Calculated properties

When perovskite bismuth indate(100) in Pna21, no. 33 (11.9 Å film) is calculated with EV93, the electron affinity is 2.74 eV.
When ZnIn2Se4 in P-42m is calculated with r²SCAN, the elastic constant C44 is 30.73 GPa, the Poisson's ratio (Hill average) is 0.274, the longitudinal speed of sound in a polycrystal is 3.608 km/s, the transverse speed of sound in a polycrystal is 2.012 km/s and the elastic Debye temperature is 221.6 K.
When Co2 Pd1 Sc3 in P4/mmm, no. 123 is calculated with SevenNet-0 (machine-learned potential), the shear modulus (Hill average) is 25.40 GPa, the Young's modulus (Hill average) is 71.59 GPa, the elastic constant C11 is 161.0 GPa, the elastic constant C12 is 114.7 GPa, the elastic constant C13 is 119.5 GPa and the elastic constant C33 is 155.7 GPa.
We ran HSE06 on AgAu3Hg2O8 in P-1 and found that its calculated band gap is 1.80 eV.
When a neutral interstitial O atom (O_i) in Ba3 Ga4 Ru4 in I-42m, no. 121 (33-atom cell) is calculated with HSE06, the calculated gap between filled and empty levels is 0.000 eV.
When Mg5 Sc3(100) in I4/mmm, no. 139 (12.6 Å film) is calculated with MVS, the work function is 3.87 eV.
When a substitutional Pt impurity at the Cu site (Pt_Cu) (site 3 of 4) in Cu8 Mg3 Zn1 in Cm, no. 8 (1 in 24) is calculated with r²SCAN, the density of states within about 0.4 eV of the Fermi level is 0.354 states/eV per atom.
When a substitutional In impurity at the Al site (In_Al) in cubic Laves phase lanthanum dialuminide in Fd-3m, no. 227 (1 in 16) is calculated with PBEsol, the substitution energy is 0.04 eV.
We ran rVV10 on Ta substituting for Ge in GeBi2Te4 in R-3m (1 in 4) (remark: doubtful: the moment doesn't fit the electron count, so bands are partly filled on this k-mesh) and found that its net spin moment of the cell is 2.708 μB and its largest spin moment on one atom is 1.357 μB.
We ran LDA on a (10-10) film of VNi3 (about 8 Å thick, with Pd for the outermost Ni) and found that its work function is 5.26 eV.
We ran r²SCAN on a substitutional Ni impurity at the Pt site (Ni_Pt) in Cu1 Pt1 Ta1 Zn1 in F-43m, no. 216 (1 in 8) and found that its lattice constant a is 6.140 Å, its mean distance from the doped site to its 8 nearest neighbours is 2.576 Å and its change in volume per atom is -1.256 %.
When Be1 Hg3 Te4(100) in I-42m, no. 121 (6.3 Å film) is calculated with PET-OMAD-S (machine-learned potential), the surface energy is 0.43 J/m2.
When Mo2 Rh1 V3(110) in P4/mmm, no. 123 (8.6 Å film) is calculated with PBEsol, the surface energy is 2.81 J/m2.
When Ba2CaRuFe2O9 in P-3m1 is calculated with HSE06, the calculated band gap is 0.00 eV.
We ran SevenNet-0 (machine-learned potential) on a neutral Pd monovacancy (V_Pd) (11-fold site) in As1 Co1 Pd5 in P4/mmm, no. 123 (28-atom cell, from the pure elements) and found that its defect formation energy is 1.30 eV.
We ran r²SCAN on Hf substituting for Zr in Zr in Fm-3m (1 in 27) and found that its lattice constant a is 4.527 Å, its mean distance from the doped site to its 12 nearest neighbours is 3.188 Å and its change in volume per atom is -0.105 %.
When a substitutional Sn impurity at the Ga site (Sn_Ga) in As1 Ga2 In2 P3 in Fmm2, no. 42 (1 in 8) is calculated with LDA (remark: doubtful: it includes the strain energy of another functional's geometry), the substitution energy is 1.33 eV.
When a neutral Al monovacancy (V_Al) (8-fold site) in Al3 Rh1 in P42/mnm, no. 136 (32-atom cell) is calculated with MS0, the density of states within about 0.4 eV of the Fermi level is 0.280 states/eV per atom.
We ran PBEsol on Ga3 Nb1 Ti4(100) in I4/mcm, no. 140 (10.1 Å film) and found that its work function is 4.11 eV.
We ran PET-OMAD-S (machine-learned potential) on Ta5 W2(0001) in R-3m, no. 166 (19.5 Å film) and found that its surface energy is 3.21 J/m2.
When a substitutional Ge impurity at the Si site (Ge_Si) (site 4 of 7) in C1 Si6 in I-4m2, no. 119 (4.17% Ge) is calculated with PBEsol, the density of states within about 0.4 eV of the Fermi level is 0.065 states/eV per atom.
When Ca2 Pd1 Pt1 in Fm-3m, no. 225 is calculated with r²SCAN, the lattice constant a is 6.954 Å, the density is 7.539 g/cm³, the mean distance to the nearest neighbour is 3.011 Å and the shortest distance between two atoms is 3.011 Å.
When Be2 Cd1 Se3 in Fdd2, no. 43 is calculated with PET-OMAD-S+D3(BJ) (machine-learned potential), the shear modulus (Hill average) is 33.29 GPa, the Young's modulus (Hill average) is 86.15 GPa, the Poisson's ratio (Hill average) is 0.294, the longitudinal speed of sound in a polycrystal is 4.662 km/s, the transverse speed of sound in a polycrystal is 2.519 km/s and the elastic Debye temperature is 311.6 K.
When Ir1 P1 Te1(010) in Pca21, no. 29 (12.1 Å film) is calculated with r²SCAN, the ionization energy is 5.19 eV.
We ran r²SCAN on O1 Pd1 Ti2 Zr1 in I4/mcm, no. 140 and found that its lattice constant a is 5.626 Å and its lattice constant c is 9.267 Å.
We ran HSE06 on a sheet of CaZnAsCl and found that its ionization energy is 5.28 eV.
When Co1 Ni2 Sb1 in P4/mmm, no. 123 is calculated with MACE-MPA-0 (machine-learned potential), the elastic constant C44 is 87.36 GPa and the Poisson's ratio (Hill average) is 0.304.
When As1 O6 Sb1 Sr1 in P312, no. 149 is calculated with HSE06, the calculated band gap is 5.15 eV.
We ran PBEsol on tetragonal palladium sulfide and found that its volume is 16.9 Å³/atom. In the lab, it shows a volume of 17.07 Å³/atom (diffraction).
We ran optB88-vdW on a neutral O vacancy (3-fold site) in Na4AuCoO5 in Cmcm (44-atom cell) and found that its calculated gap between filled and empty levels is 0.000 eV.
We ran LDA on Ba3 In7 Mg2 in R-3m, no. 166 and found that its density of states within about 0.4 eV of the Fermi level is 0.477 states/eV per atom.
When Ni7 W6(10-11) in R-3m, no. 166 (4.0 Å film) is calculated with PBEsol, the work function is 4.66 eV.